DFT results

crystal & symmetry & case & functional & volume [Å^3/atom] & lab value \\
\hline
Fe$_3$GeS$_4$O & No. 187 & +1.2% biaxial strain parallel to (0001) & GGA-PBE & 17.4 & - \\
Ni$_2$InAs (nickel indium arsenide) & No. 31 & - & GGA-PBE & 15.5 & - \\
ZrNbN$_2$ (zirconium niobium nitride) & No. 123 & -1.5% biaxial strain parallel to (001) & PET-OMat-S (machine-learned potential) & 11.3 & - \\
AuGa$_2$ intermetallic & No. 225 & - & DFT-LDA & 18.3 & volume = 18.57 Å³/atom (diffraction) \\